Simulation summary

| crystal | symmetry | case | method | remark | result | experimental value |
|---|---|---|---|---|---|---|
| Nb$_5$TaLi$_2$O$_{16}$ | P1 | - | HSE06 | - | calculated smallest direct gap 4.523 eV | - |
| zinc-blende BeS | F-43m | +1% biaxial strain in the (111) plane | DD-r²SCANH | - | calculated smallest direct gap 7.385 eV | - |
| SnHfO$_4$ | Cmmm | P = 7.5 GPa | HSE06 | - | volume 11.9 Å³ per atom | - |
| ZnSiN2 | I-42d | - | LDA | doubtful: it includes the strain energy of another functional's geometry | energy of formation -1.08 eV per atom | - |
| CaPb3Ga4O10 | P1 | - | CAM-B3LYP | - | calculated smallest direct gap 5.498 eV | - |
| YAgSe2 | P3m1 | - | PET-OMAD-S (machine-learned potential) | - | bulk modulus 60 GPa | - |
| ScAg$_2$CsP$_2$O$_8$ | P$\bar{3}$m1 | - | HSE12 | - | calculated smallest direct gap 4.761 eV; hole mass (harmonic mean over directions) 3.838 m_e; shear modulus (Hill average) 41.95 GPa; Young's modulus (Hill average) 107.6 GPa; elastic constant C11 162.0 GPa; elastic constant C12 71.57 GPa | - |
| In$_2$Ga$_2$TeS$_3$Se$_2$ | P1 | - | GGA-PBEsol | doubtful | static permittivity 12.4 | - |
| Pb2CdSSe2 | P-3m1 | - | LDA | doubtful | mean electron mass 0.12 electron masses | - |
| GaZr$_2$ | I4/mcm | - | optB86b-vdW | doubtful: it includes the strain energy of another functional's geometry | energy of formation -0.49 eV per atom | formation enthalpy -160.2 kJ/mol (powder, high-temperature direct synthesis calorimetry) |
| AuNaF$_2$ | P6$_3$/mmc | at the lattice parameters of NaAgF$_2$ | TASK | - | median energy of the optical transitions 7.631 eV | - |
| GaHf$_2$Sb$_3$ | P$\bar{4}$m2 | - | r²SCAN | - | volume 22.1 Å³ per atom | - |
| BiAlScLiO$_6$ | R3 | - | LDA | doubtful: it includes the strain energy of another functional's geometry | energy of formation -2.56 eV per atom | - |
| BiTlAg$_2$Cl$_6$ | R3 | ε$_{biax}$ = +3% in the (0001) plane | vdW-DF3-opt1 | - | energy relative to the unstrained cell 3.246 meV/atom; mean in-plane stress, positive in tension 0.685 GPa | - |
| PtNi$_3$Nb$_2$ | C2 | - | GGA-PBEsol | - | density 11.47 g/cm³; mean distance to the nearest neighbour 2.620 Å; lattice constant a 4.600 Å; lattice constant b 8.031 Å; lattice constant c 4.589 Å; β of the conventional cell 107.9 ° | - |
| Hg$_2$Cd$_3$S$_4$Te | Imm2 | ε$_{biax}$ = -3% in the (100) plane | Stillinger-Weber (force field) | - | energy relative to the unstrained cell 16.84 meV/atom; mean in-plane stress, positive in tension -3.497 GPa | - |